MgLaCo2P2 (space group P-3m1); PET-OMat-S (machine-learned potential); Hill-averaged shear modulus GH: 63.62 GPa; Hill-averaged Young's modulus: 160.5 GPa; C11: 202.5 GPa; C12: 80.09 GPa; C13: 61.14 GPa; C33: 200.8 GPa
tetragonal Ba4Ge3O10 (space group I4/mmm); rigid-ion Morse (force field) (remark: without LO-TO splitting); highest phonon wavenumber at q = 0 (without LO–TO splitting): 718 1/cm
monoclinic HfAgPO5 (space group C2/c); DFT-PBEsol; one-third of the trace of the high-frequency dielectric tensor: 3.854; orientationally averaged refractive index in the long-wavelength limit: 1.963
tetragonal ordered Mg0.5Zn0.5S (space group P-4m2); RPA@r²SCAN; energy relative to the R3m phase: 0.36 meV/atom
monoclinic InGeBi (space group Cm); DFT (LDA); atomic volume: 24.5 A^3/atom
VRuRhPt (space group Pmmm); DFT-PBEsol (remark: without LO-TO splitting); highest phonon wavenumber at q = 0 (without LO–TO splitting): 231 1/cm
rhombohedral Tl4CdSb4Te (space group R3m), on the lattice of CdTl4Sb4Se; DFT-PBEsol (remark: without LO-TO splitting); highest phonon wavenumber at q = 0 (without LO–TO splitting): 163 1/cm
rhombohedral In2Al2AsBi3 (space group R3m); DFT-PBEsol; atomic volume: 32.4 A^3/atom
tetragonal CuHfGeSi (space group P4/nmm); HSEsol; atomic volume: 15.3 A^3/atom
tetragonal cesium potassium lithium telluride CsKLi2Te2 (space group P4mm); DFT-HSE06; theoretical electronic band gap: 2.91 eV
BaSrSn (space group F-43m); DFT (LDA); theoretical electronic band gap: 0.20 eV
CaTiO3 (space group R3c); G0W0+BSE; ground-state direct-exciton binding energy: 0.692 eV; lowest optically allowed excitonic transition energy: 4.627 eV; real part of the complex refractive index at 589 nm with excitonic effects: 2.249 [measured: CaTiO3 (perovskite, Pnma): refractive index 2.38 (at 589 nm, mean index)]
monoclinic AlGa3N3Sb (space group Cm); DFT-r2SCAN; density of states within about 0.2 eV of the Fermi energy: 0.027 states/eV per atom
rhombohedral strontium cadmium tin oxide SrCdSn2O6 (space group R3); DFT (LDA); ΔHf: -2.15 eV/atom
tetragonal zirconium platinum arsenide ZrPt5As (space group P4/mmm); DFT-r2SCAN; atomic volume: 16.6 A^3/atom
trigonal PtZrS3Te (space group P3m1); DFT-HSE06; theoretical electronic band gap: 0.00 eV
rhombohedral BaBiO3 (barium bismuthate) (space group R3); MACE-MPA-0 (machine-learned potential) (remark: without LO-TO splitting); highest phonon wavenumber at q = 0 (without LO–TO splitting): 519 1/cm [measured: BaBiO3 (monoclinic distorted perovskite, C2/m): highest zone-centre phonon 570 cm⁻¹ (Raman scattering)]
orthorhombic potassium sodium zinc hydride KNa2ZnH5 (space group Immm), -1.5% biaxial strain in the (001) plane; DFT-HSE06; theoretical electronic band gap: 1.91 eV
hexagonal francium yttrium oxide FrYO2 (space group P63/mmc); DFT-r2SCAN; directionally averaged hole effective mass (harmonic mean): 0.924 mₑ
tetragonal AuLa2LiO2Se2 (space group P-4m2), +0.8% biaxial strain in the (001) plane; DFT-r2SCAN; frequency of the lowest Γ-point optical mode (negative values denote imaginary frequencies): 17.82 1/cm; one-third of the trace of the high-frequency dielectric tensor: 6.846; orientationally averaged refractive index in the long-wavelength limit: 2.616
monoclinic zirconium tungsten selenide ZrWSe4 (space group P2/m); DFT (LDA); density of states within about 0.2 eV of the Fermi energy: 0.512 states/eV per atom
trigonal Al5BN6 (space group P31m), +3% uniaxial strain along [0001]; DFT-r2SCAN; atomic volume: 9.7 A^3/atom
rhombohedral tungsten cobalt silicide WCo3Si4 (space group R3); PET-OMat-S (machine-learned potential); C44: 85.97 GPa; νH: 0.308; vL (polycrystal): 6.091 km/s; transverse acoustic velocity vT in polycrystalline form: 3.208 km/s; Debye temperature derived from elastic moduli: 463.9 K
trigonal Cr2TiCN2 (space group P3m1); DFT-HSE06; spin polarization near the Fermi level: 84.02 %; max. atomic spin moment ms: 1.033 μB